We ran PET-OMat-S (machine-learned potential) on BaSrMgLaTe4 (P2/m, No. 10) and found that its incompressibility is 37 GPa.
We ran optB88-vdW on LuHBrI (P-3m1, No. 164) and found that its incompressibility is 35 GPa.
We ran v2-sregTM on zinc-blende CoN ((110)-plane biaxial strain: +2%, cell clamped out of plane) and found that its D(E) averaged from about 0.2 eV below to about 0.2 eV above E_F is 0.778 states/eV per atom and its average electron speed at the Fermi level is 4.653 10⁵ m/s.
We ran r²SCAN on Mg2V3O8 (magnesium vanadium oxide) (C2/m, No. 12) ((001)-plane biaxial strain: +3%, cell clamped out of plane) and found that its maximum local spin moment is 0.998 Bohr magnetons, its energy difference ΔE with respect to the unstrained lattice is 17.73 meV per atom and its ⟨σ_∥⟩ (tension positive) is 8.987 GPa.
We ran PBEsol on ordered Sr2Mg0.5Zn0.5Sb2 (Cm, No. 8) (ε_biax = +0.75% in the (001) plane) and found that its V/N is 32.3 Å^3/atom.
Experiment gives PbO2 (Pbcn) a formation enthalpy of -63.2 kcal/mol (α, 298 K). We ran MS2 on scrutinyite (PbO2) (remark: doubtful: it includes the strain energy of another functional's geometry) and found that its heat of formation is -0.90 eV atom⁻¹.
When CeAg3Sb2 (cerium silver antimonide) (P-3m1, No. 164) is calculated with rMS-RPBEl, the maximum local spin moment is 0.928 Bohr magnetons.
When ordered Ge0.5Sn0.5S0.5Te0.5 (R3m, No. 160) ([11-20]–[0001] shear strain: +3.6%) is calculated with HSE06, the theoretical E_g (direct) is 0.549 eV, the energy difference ΔE with respect to the unstrained lattice is 2.558 meV per atom and the shear stress σ_s is 1.104 GPa.
When Ba2InSbP (P21/m) is calculated with PBEsol+D3(BJ), the theoretical band gap is 0.00 eV.
When Ag2TeI6 (R-3, No. 148) is calculated with LDA, the V/N is 32.4 Å^3/atom.
When Ge2Bi2S5 (Cm, No. 8) is calculated with HSE12, the theoretical band gap is 1.15 eV.
We ran DD-PBE0 on Mg3Al2SiO8 (Cm, No. 8) and found that its theoretical E_g (direct) is 6.767 eV.
When pentaerythritol (C5H12O4) (under 6 GPa pressure) is calculated with HSE06+D3, the volumetric strain is -14.65 %.
When C5FeTe5 (C2/c, No. 15) is calculated with r2SCAN+rVV10, the heat of formation is 1.40 eV atom⁻¹.
We ran PET-OMat-S (machine-learned potential) on YZnAl (P63/mmc) and found that its V/N is 20.7 Å^3/atom.
When ZrPtS3Se (Pm, No. 6) is calculated with rev-vdW-DF2, the incompressibility is 39 GPa.
We ran PBEsol on Ba2LaTaO6 (C2/m) (+1% uniaxial strain along [100], other dimensions held) and found that its theoretical E_g (direct) is 3.691 eV.
When C4H4N8 (P21/c, No. 14) (under 6 GPa pressure) is calculated with TASK (remark: doubtful), the directional harmonic mean hole mass ⟨1/m_h*⟩⁻¹ is 2.115 m0.
We ran PBEsol on ordered Cu2NiSi0.5Ge0.5O5 (Cm, No. 8) (remark: doubtful: two programs disagree under PBEsol) and found that its D(E) averaged from about 0.4 eV below to about 0.4 eV above E_F is 0.317 states/eV per atom.
When CuFeBr2I2 (C2, No. 5) is calculated with r2SCAN+rVV10, the electron effective mass is 5.01 m0.
We ran r²SCAN on Na3CaYSe4 (sodium calcium yttrium selenide) (P-43m, No. 215) and found that its theoretical band gap is 3.10 eV.
We ran HSE06+D3 on CSe2 (Pnma) and found that its V/N is 33.5 Å^3/atom.
Measurements on WSe2 (P-6m2) find an optical gap of 1.74 eV (film, 1 layer, 0 K, photoluminescence of the neutral exciton). When WSe2 (tungsten selenide) (P-6m2, No. 187) (under 8 GPa pressure) is calculated with r²SCAN, the theoretical band gap is 1.11 eV.
When CuSn2As3 (copper tin arsenide) (Cc, No. 9) ([100]–[010] shear strain: +4.5%) is calculated with r²SCAN, the energy difference ΔE with respect to the unstrained lattice is 5.668 meV per atom and the shear stress σ_s is 1.573 GPa.